crystal & symmetry & system & functional & V/N [A^3/atom] & experimental value \\
\hline
TiNbPt$_6$ & P4/mmm & - & HSE06 & 15.2 & - \\
AgRhCo$_4$Al$_6$ & I4/mmm & - & PET-OMat-S (machine-learned potential) & 12.7 & - \\
scandium antimonide & P6$_3$/mmc & - & N12 & 24.3 & ScSb (Fm-3m): volume = 25.05 Å³/atom (diffraction) \\
HfSiC$_2$ & P3m1 & -1% uniaxial strain along [0001] & r²SCAN & 13.0 & - \\